Simulation summary

DFT-r2SCAN predicts that Lu8Y7MoO18(O2)7 (Cm, monoclinic) has a volume per atom of 12 Å3/atom.

DFT-r2SCAN predicts that Sc12Co6In (Im-3, cubic) has a volume per atom of 19 Å3/atom.

DFT-r2SCAN gives D022 HfAl3 a volume per atom of 17 Å3/atom.

DFT-r2SCAN predicts that NaScW2O8 (P2/c) (no spin) has a volume per atom of 12 Å3/atom.

HSEsol predicts that ScIn3Al8Sb12 (P1, triclinic) has a volume per atom of 30 Å3/atom.

DFT-PBEsol gives Nb3B4 (Immm, orthorhombic) a volume per atom of 10 Å3/atom. As measured, it has a volume of 10.97 Å³/atom (diffraction).

HSEsol predicts that AgCu7In8Te16 (I-4) has a volume per atom of 30 Å3/atom.

PBE0 predicts that Mg3Al4Mo(HPO4)4(PO4)4·8H2O (P1, triclinic) has a volume per atom of 10 Å3/atom.